With vdW-DF, we obtain for 6H-SZn (-1% (10-10) biaxial strain) an elastic strain energy of 1.218 meV per atom and a half-trace of the in-plane stress tensor (compression negative) of -1.004 GPa.

Calculations on C8H10 [Pbca, no. 61] (-3% (100) biaxial strain) with r2SCAN+D3(BJ) (remark: without LO-TO splitting) yield a highest optical phonon frequency at Γ of 3424 cm⁻¹.

Calculations on GeNi3Se4 [Pc, no. 7] with r²SCAN yield a N(E) within ~0.4 eV of EF of 0.764 states/eV per atom and a ΔE vs. I-42m order of 26.01 meV per atom.

Calculations on F2H18N2Pb6Pd [C2/m, no. 12] with r2SCAN+rVV10 yield a D_calc of 5.393 g/cc, a mean NN distance of 1.637 Å, a unit cell dimension a of 11.19 Å, a cell length b of 9.015 Å, a unit-cell edge length c of 10.11 Å and a β angle of the conventional unit cell of 120.0 deg.

Calculations on Co3Mn4Pd [P4/mmm, no. 123] with LDA (remark: doubtful: it relaxed to a cell whose proportions differ from the given one's by over 8%) yield a second-order elastic constant C13 of 184.0 GPa, a second-order elastic constant C33 of 309.0 GPa, a second-order elastic constant C44 of 127.9 GPa, a largest atomic spin magnetic moment of 2.939 μB, a magneto-crystalline anisotropy energy per atom (positive values indicate an easy axis) of 0.017 meV per atom and a K_MCA (> 0 for an easy axis) of 0.239 MJ/m³.

Calculations on C26H10F4S4 [P2_1/c, no. 14] with rev-vdW-DF2 yield a calculated lowest direct bandgap of 2.009 eV.

Calculations on Na2Te4TiZn [I-4, no. 82] with PET-OMat-S (machine-learned potential) (remark: without LO-TO splitting) yield a highest optical phonon frequency at Γ of 272 cm⁻¹.

With PET-OMAD-S+D3(BJ) (machine-learned potential), we obtain for C13H6F3I2N [P2_12_12_1, no. 19] (remark: doubtful: it relaxed to a cell whose proportions differ from the given one's by over 8%) an average volume per atom of 12.8 Å³ per atom. Experimentally, C13H6F3I2N (P212121) has a volume of 13.91 Å³/atom (120 K, diffraction).

With PBEsol, we obtain for InY2Zn2 [P4/mbm, no. 127] an average volume per atom of 21.9 Å³ per atom.

With PBEsol, we obtain for B2NP [Pmn21] (remark: without LO-TO splitting) a highest optical phonon frequency at Γ of 996 cm⁻¹.

Calculations on α-quartz O2Si with MACE-MPA-0 (machine-learned potential) yield an average volume per atom of 13.4 Å³ per atom. Experiment gives it a volume of 12.56 Å³/atom (diffraction).

Calculations on AcLi3Sb2 [P-3m1, no. 164] with r²SCAN yield a harmonic average of the effective mass of holes over crystal directions of 0.317 m0.

Calculations on GdCoPb5 [P4/mmm] (-1% biaxial strain in the (001) plane) with HSE06 yield a N(E) within ~0.2 eV of EF of 0.484 states/eV per atom, a DOS spin polarization near EF of -13.40 %, a largest atomic spin magnetic moment of 7.210 μB, an elastic strain energy of 1.083 meV per atom and a half-trace of the in-plane stress tensor (compression negative) of -0.659 GPa.

Calculations on C3H12GaN [R3m, no. 160] with DD-r2SCANH yield a calculated VBM–CBM gap of 9.04 eV.

With r²SCAN, we obtain for Ta2B [I4/mcm] (remark: doubtful: two programs disagree under PBEsol) a refractive index at 589 nm of 3.780, an extinction coefficient at 589 nm of 2.675 and an extinction coefficient at 193 nm of 2.036.

Calculations on Cu2O5Y2 [P4_2/m, no. 84] with r²SCAN yield a formation energy of -2.42 eV/atom. As measured, Cu2O5Y2 (Pna21) has a formation enthalpy of -2210 kJ/mol (powder, 298.15 K).

Calculations on LaCrO3 [R-3c] with r2SCAN+rVV10 yield a largest atomic spin magnetic moment of 2.741 μB. As measured, LaCrO3 (Pnma) has an ordered moment of 2.8 μB (powder, for Cr, neutron diffraction).

Calculations on Pb3SeTe2 [C2/c, no. 15] with PBEsol yield an average volume per atom of 31.7 Å³ per atom.

With PBEsol, we obtain for NbPt3 [Pm-3m, no. 221] a compression modulus of 281 GPa.

Calculations on FGaN [C2/m, no. 12] with TASK (remark: doubtful) yield a harmonic average of the effective mass of holes over crystal directions of 2.768 m0.

With rVV10, we obtain for C24H18NPS [P-1, no. 2] (pressure: 1 GPa) a longest N–X distance (X = first-shell neighbor) of 1.427 Å and a volumetric strain of -5.908 %.

Calculations on Al8CoNi2 [P-1, no. 2] with PBEsol (remark: doubtful: it relaxed to a cell whose proportions differ from the given one's by over 8%) yield a N(E) within ~0.4 eV of EF of 0.366 states/eV per atom, a shear modulus (VRH average) of 55.95 GPa, an isotropic Young's modulus in the Voigt–Reuss–Hill (VRH) scheme of 142.7 GPa, a ν_VRH of 0.275, a polycrystalline longitudinal elastic wave velocity vl of 6.705 km/s and a transverse elastic wave velocity in the polycrystal of 3.734 km/s.

With WC, we obtain for SrHfP2O8 [P-3m1] (remark: doubtful: it includes the strain energy of another functional's geometry) a formation energy of -2.83 eV/atom.

With PET-OMat-S (machine-learned potential), we obtain for AgHfScSe4 [Imma, no. 74] a lowest optical phonon frequency at Γ (imaginary shown as negative) of 45.13 cm⁻¹.